| Formula | Symmetry | Case | Functional | Remark | Result | measured |
|---|---|---|---|---|---|---|
| Ba2IrO4 | P4/mmm | neutral V_{Ba}, calculated in a cell of 28 atoms | r²SCAN+D3(BJ)-ATM | not the ground state | computed largest gap near EF 0.251 eV; computed energy gap between occupied and unoccupied states 0.000 eV | Ba2IrO4 (I4/mmm): band gap = 0.11 eV (film, 295 K, optical absorption edge) |
| AgC6F5 | Cmcm | - | ωB97X | - | computed largest gap near EF 8.900 eV; computed energy gap between occupied and unoccupied states 8.900 eV | - |
| tetragonal perovskite SnTiO3 | P4mm | - | HSE06 | - | computed largest gap near EF 2.290 eV; computed energy gap between occupied and unoccupied states 2.290 eV | SnTiO3 (R-3): band gap = 1.82 eV (powder, diffuse reflectance) |
| delafossite LaCuO2 | R-3m | - | HISS | - | computed largest gap near EF 4.384 eV; computed energy gap between occupied and unoccupied states 4.384 eV | - |
| Rb2KVOF5 | I4mm | - | HSE06 | doubtful | computed largest gap near EF 4.165 eV | - |
| tetragonal scheelite BiVO4 | I41/a | As substituting for Bi, 1 in 4 | HSE06 | - | computed largest gap near EF 3.577 eV; computed energy gap between occupied and unoccupied states 3.577 eV | - |
| Ba8AgAs5 | I-4 | Ge_{As} (site 1 of 2), doped with 10% germanium | B1WC | doubtful | computed largest gap near EF 0.866 eV; computed energy gap between occupied and unoccupied states 0.866 eV | - |
| gallium monosulfide | R-3m | vanadium-on-Ga substitution, 1/14 substitution | HSE06+D3(BJ) | - | computed largest gap near EF 1.838 eV; computed energy gap between occupied and unoccupied states 1.838 eV; total spin moment ms of the cell 2 μB; highest spin magnetic moment among all atomic sites 1.862 μB | GaS (3-layer polytype, R-3m): band gap = 2.55 eV (film, room-temperature photoluminescence) |
| monoclinic yttrium sesquioxide | C2/m | - | LDA | - | computed largest gap near EF 3.904 eV; computed energy gap between occupied and unoccupied states 3.904 eV | Y2O3 (Ia-3): band gap = 5.7 eV |
| ScAlNb2O8 | Cm | N_{O} (site 5 of 8), 1/32 substitution | PBEsol | doubtful | computed largest gap near EF 2.066 eV | - |
| CsMgH3 | R-3m | O_{H} (site 1 of 2), doped with 3.7% oxygen | PBEsol | doubtful: the moment doesn't fit the electron count, so bands are partly filled on this k-mesh | computed largest gap near EF 2.957 eV; computed energy gap between occupied and unoccupied states 0.000 eV | - |
| zinc telluride | P6422 | - | LDA | - | computed largest gap near EF 0.284 eV; computed energy gap between occupied and unoccupied states 0.284 eV | ZnTe (cubic, F-43m): band gap = 2.26 eV (300 K) |
| magnesium aluminium oxide | Cmcm | Ga_{Al}, 1/20 substitution | HSE06 | - | computed largest gap near EF 6.932 eV; computed energy gap between occupied and unoccupied states 6.932 eV | - |
| GaAl2As3 | P3m1 | - | PBEsol | - | computed largest gap near EF 1.068 eV; computed energy gap between occupied and unoccupied states 1.068 eV | - |
| Mg2TiO4 | P4122 | Pt substituting for Mg (6-fold site), 1 in 8 | DD-PBE0 | - | computed largest gap near EF 3.620 eV; computed energy gap between occupied and unoccupied states 3.620 eV | - |
| scheelite-type calcium molybdenum oxide | - | Cr_{Ca}, 1/4 substitution | BLYP | doubtful | computed largest gap near EF 1.518 eV | undoped CaMoO4 (tetragonal scheelite, I41/a): band gap = 3.79 eV (powder, UV-vis diffuse reflectance) |
| orthorhombic magnesium silicon nitride | Pna21 | Au_{Si}, doped with 6.25% gold | PBEsol | - | computed largest gap near EF 2.445 eV; computed energy gap between occupied and unoccupied states 0.361 eV | undoped MgSiN2 (wurtzite-type superstructure, orthorhombic, Pna21): band gap = 5.6 eV (powder, X-ray absorption and emission spectroscopy) |
| calcium metagermanate | R-3 | neutral V_{Ca}, calculated in a cell of 40 atoms | MS1 | - | computed largest gap near EF 3.798 eV; computed energy gap between occupied and unoccupied states 0.021 eV | - |
| ZrSHCl | R3m | neutral Cl_{i}, calculated in a cell of 28 atoms | DD-RSH-CAM | - | computed largest gap near EF 2.791 eV; computed energy gap between occupied and unoccupied states 0.000 eV | - |
| FePO4 | C2221 | Co substituting for Fe, 1 in 4 | DD-RSH-CAM | not the ground state | computed largest gap near EF 6.486 eV; computed energy gap between occupied and unoccupied states 6.486 eV; total spin moment ms of the cell 19 μB; highest spin magnetic moment among all atomic sites 4.319 μB | - |
| Y4Al4O11 | Pm | neutral Al interstitial, 38-atom cell | HSE06 | - | computed largest gap near EF 1.262 eV; computed energy gap between occupied and unoccupied states 1.131 eV; total spin moment ms of the cell 1 μB; highest spin magnetic moment among all atomic sites 0.071 μB | - |
| chalcopyrite magnesium germanium diarsenide | - | Ru_{Ge}, 1/8 substitution | HSE06 | - | computed largest gap near EF 1.115 eV; computed energy gap between occupied and unoccupied states 1.115 eV | - |
| Ba2TiSnO6 | Fm-3m | - | vdW-DF3-opt1 | - | computed largest gap near EF 2.866 eV; computed energy gap between occupied and unoccupied states 2.866 eV | - |
| lead metastannate | C2/c | - | GW (G₀W₀@r²SCAN) | - | computed largest gap near EF 3.197 eV; computed energy gap between occupied and unoccupied states 3.197 eV | PbSnO3 (Fd-3m): band gap = 2.8 eV (powder, UV-vis diffuse reflectance) |
| LiCrBr4 | - | neutral Cr_{Li} in a sheet, calculated in a cell of 36 atoms | LDA | - | computed largest gap near EF 0.827 eV; computed energy gap between occupied and unoccupied states 0.000 eV | - |
| AuGaS2 | Cc | Ge substituting for Ga, 1 in 8 | B3LYP | - | computed largest gap near EF 1.087 eV; computed energy gap between occupied and unoccupied states 1.087 eV; total spin moment ms of the cell 1 μB; highest spin magnetic moment among all atomic sites 0.179 μB | - |
| stannite copper cadmium germanium selenide | I-42m | - | HSE06 | doubtful | computed largest gap near EF 0.900 eV | band gap = 1.2 eV (α, stannite type) |
| AgAlSnSe4 | I-4 | I_{Se}, 1/20 substitution | LDA | - | computed largest gap near EF 0.724 eV; computed energy gap between occupied and unoccupied states 0.000 eV | undoped AgAlSnSe4 (tetragonal): band gap = 1.85 eV |
| GaAlNSb | Cc | As substituting for N, 1 in 8 | r2SCAN | - | computed largest gap near EF 0.614 eV; computed energy gap between occupied and unoccupied states 0.614 eV | - |
| In3Ga4AlAs8 | Amm2 | - | HSE06 | - | computed largest gap near EF 1.024 eV; computed energy gap between occupied and unoccupied states 1.024 eV | - |
| ZnFePO5 | P-1 | neutral Fe_{i}, calculated in a cell of 32 atoms | HSE06 | - | computed largest gap near EF 0.717 eV; computed energy gap between occupied and unoccupied states 0.277 eV; total spin moment ms of the cell 4 μB; highest spin magnetic moment among all atomic sites 4.083 μB | - |
| lead(II) zirconate | P21/c | N_{O} (next to 3 Zr), 1/24 substitution | PBEsol | - | computed largest gap near EF 2.335 eV; computed energy gap between occupied and unoccupied states 0.292 eV | - |